Compound	Space group	System	Functional	Result	measured
tetragonal YSc2N3	#123	+1.5% (100) biaxial strain	DFT-PBEsol	elastic strain energy 6.840 meV atom⁻¹; mean biaxial stress (tension positive) 6.270 GPa	-
W2Se3S	-	sheet, +1% biaxial strain in its plane	r2SCAN+rVV10	hole effective mass (harmonic mean over directions) 0.417 mₑ; elastic strain energy 3.067 meV atom⁻¹; average in-plane stress (tensile positive) 1.608 N/m	-
cubic cesium lead trichloride	#221	-	DFT (LDA)	atomic volume 33.3 Å3/atom	volume 35.22 Å³/atom (diffraction)
Na2CsS3	Amm2	-	DFT-PBE	conduction-band effective mass 0.51 mₑ	-